Simulation summary

According to r2SCAN meta-GGA, Ba2PtTe [Fm-3m] has a bulk modulus B0 of 40 GPa.

According to vdW-DF3-opt2, ZrS3 [P21/m] has a ρ_calc of 3.78 g/cm3 and an energy above the convex hull of competing phases of -108 meV atom⁻¹. Measurements on it find a density of 3.66 g/cm³ (monoclinic, 298 K).

At the r2SCAN meta-GGA level, BiTiNbO6 [Pna21] shows a high-frequency dielectric constant ε∞ (r2SCAN) of 6.51.

At the a hybrid's calculation of manganese's light (HSE06 ΔSCF on r2SCAN+U's structure, scaled to measurement) level, ZnSO4 [I-4] shows a Mn²⁺ emission energy of 2.25 eV.

According to r2SCAN meta-GGA, MgCu8 [I4/mmm] has a formation energy per atom of -0.01 eV/atom.

According to a hydrogen-like model (on r2SCAN+rVV10's band mass), Se on As's site in In4As3P [Pmm2] (remark: a hydrogen-like estimate) has a HSE06 donor ionization energy of 0.00 eV and a deepest defect level from the nearest band edge (HSE06) of 0.00 eV.

At the r2SCAN+rVV10 level, V3Ga2N [P4132] shows a bulk modulus B0 of 220 GPa.

According to a learned potential, on a structure that the potential relaxed and DFT didn't, TlAs [F-43m] has a MLIP-relaxed volume (no DFT relaxation) of 29.27 Å^3/atom, an E_f (MLIP energy and geometry, not DFT-relaxed) of 0.096 eV/atom and a MLIP energy above competing phases (MLIP-relaxed structure, no DFT relaxation) of 96 meV atom⁻¹.